[DFT-PBEsol] cubic ordered NiGa0.5Al0.5 in Fm-3m (remark: without LO-TO splitting): highest zone-center phonon = 311 cm-1
[PET-OMat-S (machine-learned potential)] tetragonal Al1 Cu1 in P4/mmm, -1.5% uniaxial strain along [110] (remark: without LO-TO splitting): highest zone-center phonon = 260 cm-1
[PET-OMat-S (machine-learned potential)] CuBiPI in R3m (remark: without LO-TO splitting): highest zone-center phonon = 252 cm-1
[DFT-PBE] galena (PbS) in Fm-3m (remark: without LO-TO splitting): highest zone-center phonon = 44 cm-1 [observed: highest zone-centre phonon 65 cm⁻¹ (at 300 K)]
[SevenNet-l3i5 (machine-learned potential)] trigonal As1 La1 O6 Ti1 in P312 (remark: without LO-TO splitting): highest zone-center phonon = 662 cm-1
[DFT-PBE] trigonal ordered Cd0.25Zn0.75O in P3m1 (remark: without LO-TO splitting): highest zone-center phonon = 535 cm-1
[PBE+D3(BJ)] monoclinic S1 Se1 W1 in Pm (remark: without LO-TO splitting): highest zone-center phonon = 419 cm-1 [observed: S1 Se1 W1 (Janus 2H-type monolayer, P3m1): highest zone-centre phonon 423 cm⁻¹ (monolayer, 10 K, Raman)]
[DFT-PBE] tetragonal Ga1 O6 Sr2 Ta1 in I4/m, -1% biaxial strain in the (001) plane (remark: without LO-TO splitting): highest zone-center phonon = 815 cm-1
[DFT-PBEsol] orthorhombic S1 Se2 Te1 Zn4 in Pmm2 (remark: without LO-TO splitting): highest zone-center phonon = 288 cm-1
[PET-MAD-S 1.6 (machine-learned potential)] Sn3PbO4, sheet, +0.8% uniaxial strain in its plane, at right angles to a shortest lattice vector (remark: without LO-TO splitting): highest zone-center phonon = 539 cm-1
[MACE-MPA-0 (machine-learned potential)] Ba2HfRuO6 in Fm-3m (remark: without LO-TO splitting): highest zone-center phonon = 729 cm-1
[DFT-PBE] tetragonal ordered Si0.5Ge0.5 in I-4m2, -2.4% biaxial strain in the (001) plane (remark: without LO-TO splitting): highest zone-center phonon = 482 cm-1 [observed: Si0.5Ge0.5 (diamond-type random alloy, Fd-3m): highest zone-centre phonon 490 cm⁻¹ (film, 300 K, Raman scattering)]
[PET-MAD-S 1.6 (machine-learned potential)] orthorhombic Br3 Cs2 I3 Pb2 in Pmm2 (remark: without LO-TO splitting): highest zone-center phonon = 148 cm-1
[PET-OMAD-S (machine-learned potential)] tetragonal Br2 I1 Rb1 Sr1 in P4/mmm (remark: without LO-TO splitting): highest zone-center phonon = 179 cm-1
[CHGNet 0.3.0 (machine-learned potential)] monoclinic Be2 Na2 O3 in P21/c, +2.25% shear strain between [001] and [010] (remark: without LO-TO splitting): highest zone-center phonon = 841 cm-1
[PBE+D3] A7 Sb, +2% biaxial strain in the (0001) plane, other dimensions held (remark: without LO-TO splitting): highest zone-center phonon = 141 cm-1 [observed: unstrained Sb (A7 (Sb-I), R-3m): highest zone-centre phonon 149.8 cm⁻¹ (300 K, Raman spectroscopy)]
[PET-MAD-S 1.6 (machine-learned potential)] monoclinic Bi1 K2 Sb1 Te4 in C2/m (remark: without LO-TO splitting): highest zone-center phonon = 137 cm-1
[DFT-PBE] cubic Hf1 Mo1 O6 Sr1 in F-43m (remark: without LO-TO splitting): highest zone-center phonon = 895 cm-1
[PET-OMat-S (machine-learned potential)] cubic ordered InAs0.75P0.25 in P-43m, +0.8% biaxial strain in the (001) plane (remark: without LO-TO splitting): highest zone-center phonon = 276 cm-1
[DFT (LDA)] ZrO2 in P42/nmc (remark: without LO-TO splitting): highest zone-center phonon = 669 cm-1 [observed: highest zone-centre phonon 648 cm⁻¹ (tetragonal, powder, Raman spectroscopy)]
[EAM (force field)] AlAgCu in Imma (remark: without LO-TO splitting): highest zone-center phonon = 314 cm-1
[rigid-ion Morse (force field)] orthorhombic Ge1 O6 Ti2 in C222 (remark: without LO-TO splitting): highest zone-center phonon = 1006 cm-1
[DFT-PBEsol] hexagonal C1 Ga2 O1 in P-6m2 (remark: without LO-TO splitting): highest zone-center phonon = 517 cm-1
[revPBE+D3(BJ)] PbFCl-type CaHBr, +2% biaxial strain in the (001) plane, other dimensions held (remark: doubtful: it relaxed to a cell whose proportions differ from the given one's by over 8%; without LO-TO splitting): highest zone-center phonon = 987 cm-1
[DFT-PBE] rutile SnO2 in P42/mnm, +0.75% uniaxial strain along [001] (remark: without LO-TO splitting): highest zone-center phonon = 705 cm-1 [observed: unstrained SnO2 (rutile, P42/mnm): highest zone-centre phonon 782 cm⁻¹ (single crystal, B2g, Raman active)]
[DFT-PBE] monoclinic Al1 B2 N4 Sc1 in Pm (remark: without LO-TO splitting): highest zone-center phonon = 1178 cm-1
[PET-OMAD-S (machine-learned potential)] orthorhombic Mo1 Ru3 Si3 V2 in Amm2 (remark: without LO-TO splitting): highest zone-center phonon = 477 cm-1
[SevenNet-0+D3(BJ) (machine-learned potential)] rhombohedral Na2 Nb1 O6 Ta1 in R3 (remark: without LO-TO splitting): highest zone-center phonon = 914 cm-1
[DFT-r2SCAN] Hf3GeO8 in P-42m, on the lattice of Hf3ZrO8 (remark: without LO-TO splitting): highest zone-center phonon = 726 cm-1
[DFT-PBE] orthorhombic Al3 As2 P1 in Imm2, at 3 GPa (remark: without LO-TO splitting): highest zone-center phonon = 430 cm-1
[PET-OMat-S (machine-learned potential)] tetragonal Ga4 Te1 in P-421c (remark: doubtful: it relaxed to a cell whose proportions differ from the given one's by over 8%; without LO-TO splitting): highest zone-center phonon = 190 cm-1
[DFT-PBEsol] cubic ordered Ta0.5Nb0.5W in F-43m, at 3 GPa (remark: without LO-TO splitting): highest zone-center phonon = 242 cm-1